Simulation summary

r2SCAN+D3 predicts that AuBe5-type ZrNi5 (F-43m) has a lattice constant a of 6.614 Å. Measurements on it find a = 6.72 Å.
rVV10 predicts that FeNaO2 (Pna2_1, No. 33) has a formation energy of -1.66 eV per atom. Experimentally, FeNaO2 (Pna21) has a formation enthalpy of -698.3 kJ/mol (orthorhombic, 298 K).
HSEsol predicts that RbClO3 (R3m, No. 160) has a lattice constant a of 6.017 Å and a lattice constant c of 8.191 Å. As measured, it has a = 6.089, c = 8.174 Å.
r2SCAN0 gives CsCl-type CsBr (Pm-3m, No. 221) a lattice constant a of 4.310 Å. Experiment gives CsBr (Pm-3m) a = 4.296 Å (CsCl type).
B3LYP predicts that xenotime YPO4 (I41/amd) has a calculated band gap of 8.00 eV. As measured, YPO4 (I41/amd) has an optical gap of 8.55 eV (powder, 7 K, exciton peak in VUV luminescence excitation spectrum).
SCAN predicts that L12 CrPt3 (Pm-3m) has a formation energy of -0.40 eV per atom.
PET-OMATPES (a learned potential that was trained on r2SCAN), at its own relaxed structure and not DFT's gives L21 AlHfPd2 a volume of 16.2 Å³ per atom.
vdW-DF2 predicts that Cs2ZnSn3Se8 (P212121) has a formation energy of -0.68 eV per atom.
B3LYP gives Heusler GaTiNi2 a spin moment of Ni of 0.20 μB and a spin moment of Ti of 0.21 μB.
SCAN predicts that zinc-blende CdS (F-43m) has a calculated band gap of 1.48 eV. As measured, CdS (F-43m) has a band gap of 2.4 eV (sphalerite).
revPBE+D3 predicts that CdSiP2 (I-42d, No. 122) has a highest phonon at Γ with LO-TO splitting of 522 cm⁻¹.
revPBE+D3 predicts that NdPO4 (P2_1/c, No. 14) has a bulk modulus of 117 GPa. Experiment gives it a bulk modulus of 127 GPa (polycrystal).
HSEsol gives MoI2 (Cmce) a volume of 36.0 Å³ per atom. As measured, it has a volume of 34.64 Å³/atom (diffraction).
HSE06 gives ZrCuCsS3 (Cmcm, No. 63) (r2SCAN-optimized structure) a calculated band gap of 1.52 eV. In the lab, it shows a band gap of 1.42 eV (diffuse reflectance).
DD-r2SCANH gives Tm2CdS4 (Fd-3m) (on the r2SCAN structure) (remark: 4f levels left out) a calculated band gap of 2.69 eV. In the lab, it shows a band gap of 2.4 eV (spinel).
AM05 gives demicheleite-(Cl) (BiSCl) (Pnma, No. 62) (remark: it relaxed far from the starting structure) a lattice constant a of 7.598 Å, a lattice constant b of 3.932 Å and a lattice constant c of 11.658 Å. In the lab, it shows a = 7.75, b = 3.994, c = 9.976 Å (powder X-ray diffraction, on the paper's own axes).
revTPSS gives gaspéite (NiCO3) a calculated least direct gap of 2.24 eV.
rVV10 gives La5Ge3 (P6_3/mcm, No. 193) a lattice constant a of 9.085 Å and a lattice constant c of 6.963 Å. In experiments on it, a = 8.946, c = 6.893 Å (polycrystal, powder X-ray diffraction).
B3LYP gives T′-Nd2CuO4 (I4/mmm) (remark: 4f levels left out) a calculated band gap of 2.17 eV.
B3LYP gives α-MnSO4 (remark: in its own antiferromagnetic order) a net magnetic moment of 0.00 μB per atom.
vdW-DF3-opt2 predicts that LaPdBi (F-43m) has a calculated band gap of 0.27 eV. Experimentally, it has a band gap of 0.05 eV (polycrystal, Arrhenius slope of high-temperature resistivity).
LDA predicts that Mn5Si3O12 garnet has an isotropic shear modulus of 49.8 GPa, an isotropic Young's modulus of 135 GPa and an isotropic Poisson's ratio of 0.355.
BLYP gives KGaSnSe4 (I222) a lattice constant a of 6.684 Å, a lattice constant b of 8.938 Å and a lattice constant c of 8.814 Å.
r2SCANh predicts that Cr3Ir (Pm-3n) has a spin moment of Cr of 2.86 μB.